First-principles data

BaSn3 (Pm-3m) by GGA-PBEsol (remark: without LO-TO splitting) → highest optical phonon frequency at Γ 138 cm⁻¹
Zr3Si3N8 (No. 146) by PET-OMAD-S (machine-learned potential) (remark: without LO-TO splitting) → highest optical phonon frequency at Γ 879 cm⁻¹
LiPtInPb (No. 216) by PET-OMat-S (machine-learned potential) (remark: without LO-TO splitting) → highest optical phonon frequency at Γ 228 cm⁻¹
CoCu (No. 194) by EAM (force field) (remark: without LO-TO splitting) → highest optical phonon frequency at Γ 288 cm⁻¹
Sb2Se2Te (No. 160), (0001) biaxial strain, ε = -2% by PBE+D3(BJ) (remark: without LO-TO splitting) → highest optical phonon frequency at Γ 198 cm⁻¹
W15Co (No. 221) by EAM (force field) (remark: without LO-TO splitting) → highest optical phonon frequency at Γ 241 cm⁻¹
hexagonal Ge2Sb2Te5 (P-3m1), -2.4% biaxial strain in the (0001) plane, other dimensions held by DFT-LDA (remark: without LO-TO splitting) → highest optical phonon frequency at Γ 181 cm⁻¹; vs lab value: unstrained Ge2Sb2Te5 (alloy, P-3m1): highest zone-centre phonon 173.4 cm⁻¹ (Raman scattering at 633 nm)
TiSiC2 (No. 160) by GGA-PBE (remark: without LO-TO splitting) → highest optical phonon frequency at Γ 741 cm⁻¹